[LDA] strontium orthovanadate (Sr3V2O8) [R-3m]: computed minimum vertical band gap = 3.835 eV [measured: band gap = 3.75 eV (powder, UV-vis diffuse reflectance)]
[DD-RSH-CAM] NiPt2Si3Zr3 [P3m1], using the Ti3Pt2NiSi3 cell parameters: computed minimum vertical band gap = 1.554 eV